compound, space group, method, remark, computed band gap [eV], experimental value
CdZnTe₂, #122, DFT-HSE06, -, 1.9, -
Ag₈ScAl₇O₁₆, #1, DFT-r2SCAN, -, 1.3, -
BaMg₂O₃, #71, G0W0 with spin-orbit coupling, -, 5.6, -
AuIrSe4, P2/m, r²SCAN+rVV10, -, 0.2, -
Cu2GeTeS2, Cc, DFT-HSE06, -, 0.5, -
Mg₂SnSiP₄, #82, DFT-HSE06, -, 2.3, -
K₁₆SnSi₇Se₈S₁₆, #8, DFT-HSE06, -, 3.3, -
Lu₃TaO₇, #20, DFT-HSE06, -, 5.0, -
Tl₂Hg₃Te₄, #15, DFT-HSE06, -, 1.3, optical gap = 0.9 eV (at an unstated temperature)
KLi₂AsSe₄, #121, r²SCAN+rVV10, -, 1.2, -
Sr₃Se₂O₉, #194, DFT-HSE06, -, 4.0, -
CuPtTe₄, #10, r²SCAN+rVV10, -, 0.0, -
Ge₃P₄, #215, DFT-HSE06, -, 0.8, -
RbZnCl3, P21, DD-RSH-CAM with spin-orbit coupling, -, 8.7, -
Na₂HgSe₂, #139, r²SCAN+rVV10, -, 1.4, -
TcZn₁₅Sn₁₆Sb₁₆P₁₆, #1, r²SCAN+rVV10, -, 0.2, -
HgGa₂Se₂, #166, optB86b-vdW, -, 0.9, -
CdAlSbTe, #160, DD-r²SCANH with spin-orbit coupling, -, 1.7, -
TiTaAl6, P4/mmm, DFT-r2SCAN, -, 0.0, -
Sc₂Zn₁₆Ge, #160, DFT-r2SCAN, -, 0.0, -
KPrF₄, #62, DFT-HSE06, 4f levels left out, 9.5, -
Sr₂CuO₃ (distrontium cuprate), #71, r²SCAN+U+rVV10, -, 1.8, "optical gap = 1.5 eV (roughly, the absorption edge, at an unstated temperature)"
La₂InN, #194, DFT-HSE06, -, 0.0, -
Bi₂₄Ga₇BO₄₈, #8, r²SCANh, -, 3.5, -
La₃SnO₂, #139, DFT-r2SCAN, -, 0.0, -
ScNbN₂, #62, DFT-r2SCAN, -, 0.0, -
Cd₂SiAs₄, #62, DFT-HSE06, -, 0.8, -
CsCl₂F, #160, DFT-HSE06, -, 4.4, -
NaSb4Te7, P-3m1, r²SCAN+rVV10, -, 0.0, -
Sc₄Al₂O, #139, r²SCAN+rVV10, -, 0.0, -
Sc₂BiTe, #57, DFT-r2SCAN, -, 0.0, -
Sr₆Y₂Al₄O₁₅, #5, DFT-HSE06, -, 5.7, -